Computed values

Sr2MnCoO6 in P4/mmm, No. 123
functional: PBE
a: 3.807 angstrom
cell length c: 7.789 angstrom
theoretical density: 5.664 g cm⁻³
⟨dNN⟩: 2.064 angstrom
minimum first-shell distance around O: 1.904 angstrom
longest O bond length in the first coordination shell: 1.976 angstrom

NaSnP in P6_3mc, No. 186
functional: PBEsol
a: 3.867 angstrom
cell length c: 11.64 angstrom
theoretical density: 3.806 g cm⁻³
⟨dNN⟩: 2.712 angstrom
lab value: a = 3.882, c = 11.68 Å (298 K, powder XRD)

ZrTiNb2N4 in C2/m, -1% uniaxial strain along [100]
functional: PBE
a: 10.29 angstrom
cell parameter along the b axis: 3.139 angstrom
cell length c: 5.432 angstrom
theoretical density: 7.301 g cm⁻³
⟨dNN⟩: 2.168 angstrom
minimum first-shell distance around Ti: 2.139 angstrom

Bi2FeAlO6 in R3
functional: r2SCAN
remark: not the ground state
a: 5.483 angstrom
cell length c: 13.64 angstrom
theoretical density: 8.373 g cm⁻³
⟨dNN⟩: 1.989 angstrom
minimum first-shell distance around Al: 1.878 angstrom
longest Al bond length in the first coordination shell: 1.978 angstrom

KFeSi3O8 in P-1, No. 2
functional: PBE+U
a: 7.472 angstrom
cell parameter along the b axis: 7.726 angstrom
cell length c: 8.229 angstrom

MoZr2SiO8 in P-42m, No. 111, at 7.5 gigapascals
functional: PBEsol
a: 4.984 angstrom
cell length c: 4.812 angstrom
theoretical density: 6.037 g cm⁻³
⟨dNN⟩: 1.844 angstrom
average of the 4 shortest interatomic distances from the Mo site: 1.929 angstrom

BaMg14Ga in Amm2, No. 38, (010) plane strained biaxially by +1%
functional: LDA
a: 10.27 angstrom
cell parameter along the b axis: 6.248 angstrom
cell length c: 11.70 angstrom
theoretical density: 2.421 g cm⁻³
⟨dNN⟩: 3.031 angstrom
minimum first-shell distance around Mg: 2.807 angstrom

Fe4Co in I4/mmm, No. 139
functional: PBEsol
a: 2.798 angstrom
cell length c: 14.07 angstrom
theoretical density: 8.513 g cm⁻³
⟨dNN⟩: 2.421 angstrom

perovskite KZnF3
functional: PBEsol
a: 4.052 angstrom
theoretical density: 4.030 g cm⁻³
⟨dNN⟩: 2.194 angstrom
lab value: a = 4.055 Å, density 4.02 g/cm³ (perovskite)

Ba2HfZrO6 in P4/mmm, No. 123, -0.5% strain applied along the [110] axis
functional: PBEsol
a: 4.157 angstrom
cell length c: 8.337 angstrom
theoretical density: 7.380 g cm⁻³
⟨dNN⟩: 2.246 angstrom
minimum first-shell distance around Ba: 2.930 angstrom
longest Ba bond length in the first coordination shell: 2.950 angstrom

Os2P2NCl in Pc, No. 7, -2.25% strain applied along the [010] axis
functional: LDA
a: 5.599 angstrom
cell parameter along the b axis: 5.472 angstrom
cell length c: 5.620 angstrom
theoretical density: 10.11 g cm⁻³
⟨dNN⟩: 2.083 angstrom
minimum first-shell distance around Cl: 2.250 angstrom

InGa3O6 in Cm, No. 8, -3% strain applied along the [001] axis
functional: PBE
a: 12.80 angstrom
cell parameter along the b axis: 3.160 angstrom
cell length c: 5.963 angstrom
theoretical density: 5.938 g cm⁻³
⟨dNN⟩: 1.932 angstrom
minimum first-shell distance around In: 2.015 angstrom

Fe4AsPCl2 in P4mm, +1% biaxial strain in the (001) plane
functional: PBE+D3(BJ)
a: 3.472 angstrom
cell length c: 22.86 angstrom
theoretical density: 4.823 g cm⁻³
⟨dNN⟩: 2.362 angstrom
minimum first-shell distance around Cl: 2.403 angstrom
longest Cl bond length in the first coordination shell: 2.420 angstrom

KZn2BO3Cl2 in R32, No. 155, (0001) plane strained biaxially by -1.6%
functional: PBEsol
a: 4.875 angstrom
cell length c: 26.40 angstrom
theoretical density: 2.746 g cm⁻³
⟨dNN⟩: 1.884 angstrom
minimum first-shell distance around O: 1.372 angstrom
longest O bond length in the first coordination shell: 1.372 angstrom
lab value: unstrained KZn2BO3Cl2 (R32): a = 4.962, c = 26.386 Å (293 K, X-ray diffraction)

Zr2CN in P4/mmm, No. 123, -1.5% strain applied along the [001] axis
functional: PBEsol
a: 3.272 angstrom
cell length c: 4.542 angstrom
theoretical density: 7.119 g cm⁻³
⟨dNN⟩: 2.271 angstrom
minimum first-shell distance around C: 2.271 angstrom
longest C bond length in the first coordination shell: 2.314 angstrom

Ni3Au3InSn in Pmm2, No. 25
functional: r2SCAN
a: 2.963 angstrom
cell parameter along the b axis: 7.533 angstrom
cell length c: 6.143 angstrom
theoretical density: 12.12 g cm⁻³
⟨dNN⟩: 2.537 angstrom

Ru5Pt3Ag2 in Cmmm, -1.5% uniaxial strain along [100]
functional: PBE
a: 3.817 angstrom
cell parameter along the b axis: 19.51 angstrom
cell length c: 4.025 angstrom
theoretical density: 14.47 g cm⁻³
⟨dNN⟩: 2.696 angstrom
minimum first-shell distance around Pt: 2.719 angstrom

YAl2N3 in Cmc2_1, No. 36, -2% strain applied along the [010] axis
functional: PBEsol
a: 10.21 angstrom
cell parameter along the b axis: 5.632 angstrom
cell length c: 5.134 angstrom
theoretical density: 4.160 g cm⁻³
⟨dNN⟩: 1.942 angstrom
minimum first-shell distance around Y: 2.245 angstrom

InGaSeTe in R3m, No. 160, (0001) plane strained biaxially by -1.2%
functional: PBE+D3(BJ)
a: 4.011 angstrom
cell length c: 25.06 angstrom
theoretical density: 5.580 g cm⁻³
⟨dNN⟩: 2.639 angstrom
minimum first-shell distance around Ga: 2.617 angstrom
longest Ga bond length in the first coordination shell: 2.662 angstrom

TiSi2C3 in P3m1, No. 156, (0001) plane strained biaxially by -0.75%
functional: PBEsol
a: 3.125 angstrom
cell length c: 15.72 angstrom
theoretical density: 3.499 g cm⁻³
⟨dNN⟩: 1.907 angstrom
minimum first-shell distance around Ti: 1.965 angstrom
longest Ti bond length in the first coordination shell: 2.074 angstrom

TiGeO4 in F-43m, No. 216, at 1.5 gigapascals
functional: r2SCAN
a: 8.125 angstrom
theoretical density: 2.285 g cm⁻³
minimum first-shell distance around Ti: 1.791 angstrom
longest Ti bond length in the first coordination shell: 1.791 angstrom
change in cell volume: -1.361 %

ScTaO4 in Cmmm, No. 65, (001) plane strained biaxially by +1.6%
functional: PBEsol
a: 6.766 angstrom
cell parameter along the b axis: 6.962 angstrom
cell length c: 3.085 angstrom
theoretical density: 6.626 g cm⁻³
⟨dNN⟩: 2.009 angstrom
minimum first-shell distance around Sc: 2.085 angstrom

TiTa in Cmmm, No. 65, +2.4% strain applied along the [100] axis
functional: PBE
a: 3.355 angstrom
cell parameter along the b axis: 4.597 angstrom
cell length c: 4.598 angstrom
theoretical density: 10.71 g cm⁻³
⟨dNN⟩: 2.846 angstrom
minimum first-shell distance around Ta: 2.846 angstrom

Ru2SnSeS2 in Pc, -1% biaxial strain in the (010) plane
functional: PBE
a: 6.161 angstrom
cell parameter along the b axis: 6.126 angstrom
cell length c: 6.143 angstrom
theoretical density: 7.178 g cm⁻³
⟨dNN⟩: 2.376 angstrom
minimum first-shell distance around Ru: 2.271 angstrom